First-principles data

* rock-salt KBr (Fm-3m): MS2 volume per atom 36.0 Å3/atom; vs experiment: volume 35.69 Å³/atom (diffraction)
* monoclinic gallium bromide (GaBr₃) (P2₁/c, No. 14): optB88-vdW E_form -0.79 eV atom⁻¹; vs experiment: GaBr3 (phase not stated): formation enthalpy -92.4 kcal/mol (298 K)
* triclinic AgBiP₂S₆ (P1̄, No. 2), structure relaxed with r2SCAN+rVV10: DD-RSH-CAM with spin-orbit coupling calculated Eg (direct) 2.11 eV; vs experiment: band gap 1.7 eV (powder, 295 K, diffuse reflectance)
* monoclinic Li₃NiCoMnO₆ (C2, No. 5): MS2 net magnetic moment μ 0.08 μB per atom
* NaCl-type InTe: PBE+D3 (remark: without LO-TO splitting) maximum zone-center phonon frequency (no LO-TO splitting) 91 cm-1
* trigonal europium cadmium phosphide (EuCd₂P₂) (P3̄m1, No. 164): HSEsol spin moment at the Eu site 6.89 Bohr magnetons
* trirutile-type MgTa₂O₆: HSEsol a 4.692 angstrom, lattice constant c 9.138 angstrom; vs experiment: a = 4.719, c = 9.213 Å (polycrystal, X-ray diffraction)
* skutterudite EuOs₄Sb₁₂: r2SCAN a 9.372 angstrom; vs experiment: a = 9.319 Å (filled skutterudite)
* tetragonal PbTiO₃: r2SCAN0 calculated band gap 4.08 eV
* cubic chromium carbide (Cr₂₃C₆) (Fm3̄m, No. 225): PBE+D3 a 10.458 angstrom; vs experiment: a = 10.6 Å
* cubic Ce-Sn compound CeSn₃ (Pm3̄m, No. 221): vdW-DF2 E_form -0.38 eV atom⁻¹; vs experiment: formation enthalpy -49.08 kcal/mol, or -0.5321 eV/atom (AuCu3 type, 298 K, DTA)
* α-TeO2 (P41212): r2SCANh total (electronic + ionic) dielectric constant 19.9; vs experiment: static permittivity 23.4 (single crystal, 298 K)